When zinc germanium dinitride (ZnGeN₂) [R3m] is calculated with DFT (PBE) (remark: without LO-TO splitting), the highest Γ-point phonon frequency is 759 cm^-1. In experiments on ZnGeN2 (Pna21), the highest zone-centre phonon is 785.9 cm⁻¹ (single crystal, polarized micro-Raman).
When La₂KRbTe₄ [C2/m] is calculated with PET-OMat-S (machine-learned potential) (remark: without LO-TO splitting), the highest Γ-point phonon frequency is 138 cm^-1.
We ran DFT (LDA) on HgSbS₃ [P1̄] (remark: without LO-TO splitting) and found that its highest Γ-point phonon frequency is 364 cm^-1.
We ran PET-OMAD-S (machine-learned potential) on ordered Ba₁.₅Sr₀.₅Bi [Immm] (remark: without LO-TO splitting) and found that its highest Γ-point phonon frequency is 112 cm^-1.
When TaW6 [C2/m] is calculated with SevenNet-0 (machine-learned potential) (remark: without LO-TO splitting), the highest Γ-point phonon frequency is 158 cm^-1.
We ran PET-OMat-S (machine-learned potential) on Al₂NiRh [P4/mmm] (remark: without LO-TO splitting) and found that its highest Γ-point phonon frequency is 387 cm^-1.
When Ag₂Li [P3̄m1] is calculated with DFT (PBE) (remark: without LO-TO splitting), the highest Γ-point phonon frequency is 352 cm^-1.
We ran PET-MAD-S 1.6 (machine-learned potential) on TaNbCTe [Imm2] (remark: without LO-TO splitting) and found that its highest Γ-point phonon frequency is 496 cm^-1.
We ran DFT (PBEsol) on iron palladium (FePd) [P6₃/mmc] (remark: without LO-TO splitting) and found that its highest Γ-point phonon frequency is 249 cm^-1.
We ran DFT (PBE) on ordered Sc₀.₅In₀.₅N [C2/m] (remark: without LO-TO splitting) and found that its highest Γ-point phonon frequency is 566 cm^-1.
When Al₂CS [P3m1] is calculated with MACE-MPA-0+D3(BJ) (machine-learned potential) (remark: without LO-TO splitting), the highest Γ-point phonon frequency is 726 cm^-1.
We ran PET-OMat-S (machine-learned potential) on BiSb₃Se₂Te₄ [Cm] (remark: without LO-TO splitting) and found that its highest Γ-point phonon frequency is 173 cm^-1.
When CdPb₄Te₅ [I4/m] is calculated with PET-OMAD-S (machine-learned potential) (remark: without LO-TO splitting), the highest Γ-point phonon frequency is 108 cm^-1.
When TaYBe₂Si₂ [P3̄m1] is calculated with PET-OMat-S (machine-learned potential) (remark: without LO-TO splitting), the highest Γ-point phonon frequency is 648 cm^-1.
When SnNiSb₂ [R3m] is calculated with DFT (PBE) (remark: without LO-TO splitting), the highest Γ-point phonon frequency is 215 cm^-1.
When MoTiN₂ [P6̄m2] is calculated with DFT (PBE) (remark: without LO-TO splitting), the highest Γ-point phonon frequency is 581 cm^-1.